* BaMg2AgSi (space group I4mm), (100) surface, 6.8 Å film: DFT-HSE06 work function 3.43 eV
* orthorhombic Cu4LaCa2Si4 (space group Immm), neutral vacancy on the Cu sublattice (3-fold site), 33-atom cell, from the pure elements: DFT-PBEsol formation enthalpy 1.24 eV
* hexagonal Ti4SiC2S (space group P-6m2): DFT (LDA) density of states N(E) averaged over approximately E_F ± 0.2 eV 0.367 states/eV per atom
* monoclinic Co5FeMn2Hf4 (space group C2/m): HISS density of states N(E) averaged over approximately E_F ± 0.4 eV 0.328 states/eV per atom, spin polarization near the Fermi level 15.76 %, highest spin magnetic moment among all atomic sites 3.469 Bohr magnetons
* orthorhombic Ag2V3 (space group Fmmm): DFT-PBEsol cell volume per atom 14.5 Å^3/atom
* rhombohedral LaCa4 (space group R-3m), (11-20)-oriented surface, 3.8 Å film: DFT-HSE06 theoretical band gap 0.00 eV
* monoclinic Nb2Te3 (space group C2/m): MACE-MPA-0 (machine-learned potential) ΔH_f -0.48 eV atom⁻¹
* KBaMo6Te6 (space group P-6): DFT-r2SCAN cell volume per atom 26.8 Å^3/atom
* Ba2MgAu (space group R3m), Pb substituting for Mg, 1 in 7: DFT-PBEsol density of states N(E) averaged over approximately E_F ± 0.4 eV 0.927 states/eV per atom
* monoclinic AgAuGe4P4 (space group P2/c): BEEF-vdW density of states N(E) averaged over approximately E_F ± 0.4 eV 0.326 states/eV per atom
* Cu2HgSnTe4 (space group I-42m), Pd substituting for Hg, 1 in 4: DFT-r2SCAN lattice constant a 6.210 Å, lattice parameter c 12.33 Å, average distance from the dopant site to its 4 nearest neighbors 2.636 Å, relative variation of the volume per atom -1.884 %
* tetragonal Pt8Nb (space group I4/mmm): DFT-r2SCAN density of states N(E) averaged over approximately E_F ± 0.2 eV 0.840 states/eV per atom
* trigonal HgAsP (space group P3m1): DFT-r2SCAN density of states N(E) averaged over approximately E_F ± 0.2 eV 0.113 states/eV per atom
* Li3YAs2 (space group P-3m1), (11-20) surface, 12.6 Å film: DFT-r2SCAN specific surface energy 0.94 J m-2
* tetragonal Co2Zr3Mg (space group P4/mmm), (110)-oriented surface, 6.5 Å film: DFT-r2SCAN (remark: doubtful) density of states N(E) averaged over approximately E_F ± 0.2 eV 0.702 states/eV per atom
* monoclinic BiY6Se5 (space group C2/m), (010)-oriented surface, 6.1 Å film: DFT (LDA) (remark: doubtful: it includes the strain energy of another functional's geometry) specific surface energy 1.14 J m-2
* orthorhombic MgSb2 (space group Cmce): revTPSS (remark: doubtful: it includes the strain energy of another functional's geometry) ΔH_f -0.16 eV atom⁻¹
* cubic AlNi4Nb (space group F-43m): DFT-PBEsol density of states N(E) averaged over approximately E_F ± 0.4 eV 0.912 states/eV per atom
* tetragonal ordered Ta0.5Nb2.5Ir (space group P-4m2), neutral antisite Nb on the Ir sublattice, 32-atom cell, from the pure elements: SOGGA (remark: doubtful: it includes the strain energy of another functional's geometry) formation enthalpy 1.74 eV
* triclinic AsNbO4 (space group P-1), neutral antisite Nb on the As sublattice, 36-atom cell, from the pure elements: r2SCAN+D3(BJ)-ATM (remark: doubtful: it includes the strain energy of another functional's geometry) formation enthalpy -1.14 eV
* rhombohedral InSbSnS (space group R3m), Mg replacing In, 1 in 8: DFT-PBEsol (remark: doubtful) substitution energy E_sub -0.31 eV
* L12 GaPu3: DFT-r2SCAN (remark: not the ground state; doubtful: it includes the strain energy of another functional's geometry) ΔH_f -0.46 eV atom⁻¹ [experiment: formation enthalpy -158.2 kJ/mol, or -0.4098 eV/atom (solution calorimetry)]
* trigonal Pd6Ge2Sb (space group P31m), Ga replacing Sb, 1 in 6: BEEF-vdW density of states N(E) averaged over approximately E_F ± 0.4 eV 0.209 states/eV per atom
* cubic AlPtMnTi (space group F-43m): MACE-MPA-0 (machine-learned potential) lowest optical-branch frequency at the BZ center (negative for an imaginary mode) 166.6 1/cm
* cubic barium hexafluorosilicate (space group Fm-3m), (110)-oriented surface, 12.1 Å film: DFT-HSE06 theoretical smallest direct gap 7.023 eV
* monoclinic ordered In0.5Ga0.375Al0.125P (space group Pm), neutral vacancy on the In sublattice (site 1 of 4), 32-atom cell, from the pure elements: DFT (LDA) (remark: doubtful: it includes the strain energy of another functional's geometry) formation enthalpy 4.03 eV
* gallium arsenide, Ti replacing Ga, 1 in 16: DFT-HSE06 (remark: doubtful) theoretical largest gap near E_F 0.732 eV [experiment: undoped GaAs (zincblende, F-43m): band gap 1.42 eV (298 K)]
* hexagonal molybdenum ditelluride (space group P-6m2), nanosheet, 2 layers: EV93 ionization energy 4.45 eV [experiment: MoTe2 (P63/mmc): ionisation energy 4.9 eV ((0001) face, photoemission)]
* trigonal Bi4InSe7 (space group P-3m1), neutral vacancy on the Bi sublattice (site 2 of 2), 36-atom cell, from the pure elements: PBEsol+D3(BJ) (remark: doubtful: it includes the strain energy of another functional's geometry) formation enthalpy 3.15 eV
* Bi8Se5Cl (space group R3m), middle pair: r2SCAN+D3(BJ) theoretical ε(lowest unoccupied) − ε(highest occupied) 0.000 eV
* hexagonal Ta5Si3N (space group P6_3/mcm), vanadium replacing Ta (17-fold site), 10% V: DFT-PBEsol density of states N(E) averaged over approximately E_F ± 0.4 eV 0.415 states/eV per atom
* tetragonal Ti8N4O (space group P-4m2), C replacing N (site 2 of 3), 1 in 8: rMS-RPBEl density of states N(E) averaged over approximately E_F ± 0.4 eV 0.571 states/eV per atom